Calculated properties

Compound; Symmetry; Case; Method; Remark; Result; experimental value
1H-AlCaSi; P-6m2; -; DFT-PBEsol; -; "density of states N(E) averaged over approximately EF ± 0.2 eV 0.339 states/eV per atom; ⟨vF⟩ 6.645 10⁵ m/s"; -
tetragonal AlScN2(110) surface; P4/mmm; 8.7 Å film; DFT-r2SCAN; -; IP 3.80 eV; -
monoclinic Pt2PdMgN3F3; Pm; -; DFT-PBE; -; "density ρ 7.486 g/cm³; average distance from each atom to its closest neighbor 1.941 Å; cell parameter a 6.276 Å; length of lattice vector b 3.070 Å; unit cell dimension c 7.628 Å; cell angle beta (conventional cell) 110.7 deg"; -
tetragonal Cu2CaSrO4; P4/mmm; V_Ca×, 32-atom cell; PBE+D3(BJ); -; density of states N(E) averaged over approximately EF ± 0.4 eV 0.306 states/eV per atom; -
ZrTi3O8; Pm; Nb substituting for Ti (site 3 of 3), 1 in 6; DFT-HSE06; doubtful; "calculated largest gap near EF 3.968 eV; total spin moment per cell 0.500 μ_B; largest local spin magnetic moment μ_spin 0.097 μ_B"; -
δ3-MoN; -; V_Mo× (site 1 of 2), 32-atom cell; DFT-r2SCAN; -; density of states N(E) averaged over approximately EF ± 0.4 eV 0.372 states/eV per atom; -
hexagonal GaSe; P6_3/mmc; -; DFT-r2SCAN; doubtful: it includes the strain energy of another functional's geometry; formation energy -0.39 eV per atom; GaSe (P-6m2): formation enthalpy = -159 kJ/mol (298 K)
monoclinic Hg12S11I; C2; -; DFT-PBE; -; "cell parameter a 15.95 Å; length of lattice vector b 8.749 Å; unit cell dimension c 9.949 Å"; -
zinc-blende SiGe; F-43m; -; DFT-PBE; -; atomic volume 21.9 A^3/atom; -
ferroelectric TaLiO3; R3c; N_O, 8.33% N; DFT-PBEsol; -; "total spin moment per cell 0.999 μ_B; largest local spin magnetic moment μ_spin 0.497 μ_B"; -
monoclinic InYSi2O7; C2; -; DFT-PBEsol; -; εs 9.2; -
cubic AuCuY2; Fm-3m; -; WC; doubtful: it includes the strain energy of another functional's geometry; excess enthalpy over a mechanical mixture of Pm-3m YCu and Pm-3m YAu 1.089 meV atom⁻¹; -
monoclinic GaIn2PAs2(010) surface; Cm; 4.2 Å film; DFT-PBEsol; -; calculated energy gap 1.59 eV; -
α-SnO; P4/nmm; 2D form, 3 layers; vdW-DF-cx; -; cleavage energy Ecl 0.56 J/m^2; -
Cu2NiSn; Cmcm; -; DFT-PBE; -; formation energy -0.06 eV per atom; Cu2NiSn (alloy, Fm-3m): formation enthalpy = -56.39 kJ/mol (298 K, tin solution drop calorimetry)
orthorhombic NiCoSi2; Pmm2; -; DFT-PBEsol; -; "cell parameter a 2.866 Å; length of lattice vector b 3.290 Å; unit cell dimension c 4.705 Å; density ρ 6.504 g/cm³; average distance from each atom to its closest neighbor 2.337 Å; shortest interatomic distance 2.335 Å"; -
Ti2NbCN2; Immm; (001) surface, 13.7 Å film; DFT-PBEsol; -; density of states N(E) averaged over approximately EF ± 0.2 eV 0.441 states/eV per atom; -
rhombohedral Sn2SeTe; R-3m; Sn_i×, 28-atom cell, from the pure elements; DFT-PBE; -; formation energy E_f 2.34 eV; -
Co; -; (0001) thin film, about 12 Å thick, with Ir for the outermost Co; DFT-PBE; -; magnetic moment 1.19 μB per atom; -
MnCrAl2O4Cl4; Fmm2; -; DFT-HSE06; -; largest local spin magnetic moment μ_spin 3.373 μ_B; -
monoclinic ZrS2(001) surface; P2_1/c; 6.2 Å film; DFT-PBE; doubtful: it includes the strain energy of another functional's geometry; γ_surf 0.56 J/m^2; -
In3AsSb2; P3m1; neutral As-on-Sb antisite (site 1 of 2), 24-atom cell, from the pure elements; DFT-PBEsol; -; formation energy E_f -0.20 eV; -
TaNbN; P31m; C substituting for N (site 1 of 2), 1 in 9; DFT-PBEsol; -; substitutional energy 1.24 eV; -
tetragonal ZrTiO4; I-4m2; -; DFT-r2SCAN; -; atomic volume 12.9 A^3/atom; -